We ran r2SCAN meta-GGA on a C atom occupying a N lattice site (C_N) (site 3 of 3) in ordered Hf0.2Ti0.8N in R-3m, no. 166 (6.67% C) and found that its density of states within about 0.4 eV of the Fermi level is 0.385 states/eV per atom.
When Ni6TlAlN2 in P4/mmm, no. 123 is calculated with DFT (PBEsol), the elastic constant C33 is 300.5 GPa and the elastic constant C44 is 51.65 GPa.
We ran DFT (PBEsol) on a neutral native C interstitial (C_i) in 4H-silicon carbide in P63mc, no. 186 (72-atom cell, Si-rich) (remark: doubtful) and found that its defect formation energy is 7.2 eV.
When Sn3Ge6Se4S2Te3 in Cm, no. 8 is calculated with DFT-LDA (remark: doubtful), the hole mass (harmonic mean over directions) is 0.207 m_e.
When a neutral Sb vacancy defect (Vac_Sb) (next to 4 Ni and 8 Pt) in Pt3Ni3Sb2 in P-4m2, no. 115 (32-atom cell) is calculated with DFT (PBEsol), the mean outward shift of the defect site's first shell of neighbours is -0.063 Å and the largest shift of a host atom is 0.083 Å.
We ran HSE06@PBE on a two-dimensional crystal of Pt3S3Te2Se (remark: doubtful) and found that its electron affinity is 3.8 eV.
We ran r2SCAN meta-GGA on a neutral Zr vacancy in D019 ZrNi3 in P63/mmc (24-atom cell) and found that its mean outward shift of the defect site's first shell of neighbours is -0.074 Å and its largest shift of a host atom is 0.081 Å.
We ran PBE+D3(BJ) on Sc substituting for Ta in TaWSe4 in P-6m2 (1 in 4) and found that its density of states within about 0.4 eV of the Fermi level is 0.301 states/eV per atom.
When In2GaAlAs4 in Pmm2, no. 25 is calculated with DFT (PBEsol), the highest zone-centre vibration of the computed cell is 337.6 cm⁻¹.
When a neutral Na vacancy defect (Vac_Na) in NaH (sodium hydride) in I4/mmm, no. 139 (under +0.5% of biaxial strain in the (001) plane, 32-atom cell) is calculated with DFT (PBEsol), the mean outward shift of the defect site's first shell of neighbours is 0.165 Å and the largest shift of a host atom is 0.172 Å.
When PdNi2 in P-3m1, no. 164 is calculated with DFT (PBEsol), the net moment is 0.6 μB per atom.
When a neutral Ti vacancy defect (Vac_Ti) in TiMoSe4 in P-6m2, no. 187 (24-atom cell) is calculated with GFN1-xTB (tight binding) (remark: doubtful: it relaxed to a cell whose proportions differ from the given one's by over 8%), the density of states within about 0.4 eV of the Fermi level is 0.486 states/eV per atom.
We ran MACE-MPA-0 (machine-learned potential) on a Se atom occupying an As lattice site (Se_As) (site 2 of 3) in Ca2Be4As3P in P1, no. 1 (1 in 15) and found that its substitution energy is -0.6 eV.
We ran PBE+D3(BJ) on alpha-tin monoxide in P4/nmm, no. 129 and found that its lattice constant a is 3.837 Å, its lattice constant c is 4.757 Å, its density is 6.388 g/cm³, its mean distance to the nearest neighbour is 2.242 Å and its mean spacing of the layers is 4.757 Å. Measurements on it find a = 3.849, c = 4.894 Å (296 K, diffraction) and a density of 6.45 g/cm³ (tP4).
We ran DFT (PBE) on the fcc calcium(110) surface (7.8 Å film) and found that its work function is 2.8 eV. Experiment gives Ca (fcc, Fm-3m) a work function of 2.9 eV.
When CoNiB2 in Amm2, no. 38 is calculated with DFT (PBEsol), the volume is 8 Å³ per atom.